Computed values

| Compound | Space group | System | measured | Method | Remark | Result |
|---|---|---|---|---|---|---|
| thortveitite-type indium pyrosilicate | - | - | - | LDA | - | computed Eg (direct) 2.814 eV |
| NaLiClBr | R3m | -3% biaxial strain in the (0001) plane | - | PBE | without LO-TO splitting | top zone-centre optical mode 304 cm-1 |
| NiPdCo2 | R-3m | -3% biaxial strain in the (0001) plane, other dimensions held | - | PBEsol | - | mean nearest-neighbor separation 2.425 Å; distance from palladium to the closest atom in its first coordination shell 2.477 Å; longest Pd–neighbour distance in the first coordination sphere 2.798 Å |
| Sc4YN5 | I4/m | +2% biaxial strain in the (110) plane, other dimensions held | - | PBEsol | - | mean nearest-neighbor separation 2.228 Å; distance from scandium to the closest atom in its first coordination shell 2.198 Å; longest Sc–neighbour distance in the first coordination sphere 2.340 Å |
| Sn3S4Se2 | P3m1 | +2.4% biaxial strain in the (0001) plane | - | PBE+D3(BJ) | - | average volume per atom 23.9 A^3/atom |
| K2SbNbO6 | Fm-3m | - | - | MACE-MPA-0 (machine-learned potential) | - | average volume per atom 13.1 A^3/atom |
| HfTiCN | R3m | -1.5% uniaxial strain along [0001] | - | PBEsol | - | average volume per atom 10.7 A^3/atom |
| Sn2Cu3Ag3 | Pmm2 | at 5 GPa | - | PBEsol | - | average volume per atom 15.5 A^3/atom |
| HfCoIr2Si4 | Pm | -3% biaxial strain in the (001) plane | - | PBEsol | - | average volume per atom 13.8 A^3/atom |
| GaCu3Ni3Ta | Pmmm | at 12 GPa | - | AM05 | - | average volume per atom 11.4 A^3/atom |
| AlGaN2 | R-3m | - | - | r²SCAN | - | formation enthalpy -0.80 eV atom⁻¹ |
| W2NbTa | C2/m | C2/m order with 67% unlike pairs | - | PET-OMAD-S (machine-learned potential) | - | formation enthalpy -0.03 eV atom⁻¹ |
| Ge2CO2 | - | sheet, -1.5% biaxial strain in its plane | - | PBE+D3(BJ) | - | ionization energy 7.55 eV |
| Gd2PdGa8Al4 | P4/nbm | - | - | PBE+U | - | average volume per atom 19.2 A^3/atom |
| Ni4PdCoFe2 | Pmmm | -2.25% uniaxial strain along [010] | - | PBEsol | - | density of electronic states g(E) within roughly 0.2 eV on either side of the Fermi level 0.710 states/eV per atom; spin polarization near the Fermi level -58.66 %; maximum site-projected spin moment 2.834 μB; E_strained − E_unstrained 3.712 meV per atom; axial stress under uniaxial loading (tensile positive) -4.591 GPa |
| α-trisilicon tetranitride | - | - | optical gap 5.6 eV (powder, diffuse reflectance edge) | WC | - | computed Eg 4.54 eV |
| PbSi5C5Sn | P3m1 | on the lattice of GeSi5C5Sn | - | TPSS | - | density of electronic states g(E) within roughly 0.4 eV on either side of the Fermi level 0.186 states/eV per atom |
| AlGa2N3 | Immm | -1% uniaxial strain along [001] | - | r²SCAN | - | unit-cell edge length a 2.941 Å; b-axis lattice constant 4.187 Å; unit-cell edge length c 8.752 Å; calculated density 6.424 g/cc; mean nearest-neighbor separation 2.054 Å; distance from nitrogen to the closest atom in its first coordination shell 2.035 Å |
| μ-Ni6Nb7 | - | +3% biaxial strain in the (0001) plane | - | CHGNet 0.3.0 (machine-learned potential) | - | E_strained − E_unstrained 13.47 meV per atom; avg. in-plane stress (+ = tension) 5.394 GPa |
| cubic lead(II) titanate | - | started as Pm-3m | PbTiO3 (tetragonal perovskite, P4mm): bulk modulus 82.4 GPa (powder, 298 K, Birch-Murnaghan fit, K0' fixed at 4, diamond-anvil X-ray diffraction) | MACE-MPA-0 (machine-learned potential) | - | B0 176 GPa |
| Al3AsBi2 | P3m1 | - | - | LDA | - | shear modulus (VRH average) 29.42 GPa; aggregate Young's modulus Y (VRH) 74.54 GPa; C11 96.49 GPa; C12 35.19 GPa; C13 27.27 GPa; C33 107.3 GPa |
| LuYO3 | P3m1 | -2% biaxial strain in the (0001) plane | - | r²SCAN | doubtful | effective mass of electrons 0.58 m_e |
| Ir3CuAl12 | Pmm2 | - | - | r2SCAN+rVV10 | - | density of electronic states g(E) within roughly 0.4 eV on either side of the Fermi level 0.223 states/eV per atom |
| zinc blende SiGe | F-43m | - | - | PBEsol | - | average volume per atom 21.5 A^3/atom |